Computed values

Calculations on ordered MoS0.5SeTe0.5 [No. 6] ([010] axis strained uniaxially by -2%) with r2SCAN+D3(BJ) yield a calculated smallest direct gap of 1.085 eV.
With PBE+D3(BJ)+SOC, we obtain for sphalerite ZnSe ((001) plane strained biaxially by -3%) a calculated smallest direct gap of 1.025 eV. In the lab, unstrained ZnSe (F-43m) shows a band gap of 2.8 eV (0 K).
With GGA-PBE, we obtain for t-Te a calculated smallest direct gap of 0.177 eV. Experimentally, it has a band gap of 0.33 eV (0 K).
Calculations on K3Ca2SbO6 [No. 70] (shear strain of +3.38% between the [001] and [010] directions) with AM05 yield a calculated smallest direct gap of 2.922 eV.
Calculations on B2NAs [No. 35] (at the lattice parameters of B2NP) with r²SCAN (remark: doubtful: the gap is so narrow that the bands may be crossed or inverted) yield a calculated smallest direct gap of 0.275 eV.
With r²SCAN, we obtain for orthorhombic BaH2 a calculated smallest direct gap of 3.839 eV.
With HSE06@PBE, we obtain for a two-dimensional structure of ordered In0.75Ga0.25Se (biaxial strain ε∥ = +2%) a calculated smallest direct gap of 2.135 eV.
Calculations on wurtzite InN [No. 186] with HSEsol yield a calculated smallest direct gap of 0.685 eV. In experiments on it, the band gap is 0.7 eV (approximate).
Calculations on a sheet of GaInSb2Te6 with GGA-PBE (remark: doubtful: the gap is so narrow that the bands may be crossed or inverted) yield a calculated smallest direct gap of 0.349 eV.
Calculations on ordered CsPbBr1.5Cl1.5 [No. 166] ((0001) plane strained biaxially by -1%) with HSE06@PBE yield a calculated smallest direct gap of 2.213 eV. Measurements on unstrained CsPbBr1.5Cl1.5 (alloy, Pnma) find a band gap of 2.6 eV (diffuse reflectance).
Calculations on wurtzite CdS [No. 186] ([11-20] axis strained uniaxially by +3%) with r²SCAN yield a calculated smallest direct gap of 1.637 eV. When unstrained CdS (P63mc) is measured, the band gap is 2.4 eV (bulk).
With GGA-PBE, we obtain for CaFCl [No. 194] (+1.5% axial strain along [1-100] at fixed cross-section) a calculated smallest direct gap of 5.513 eV.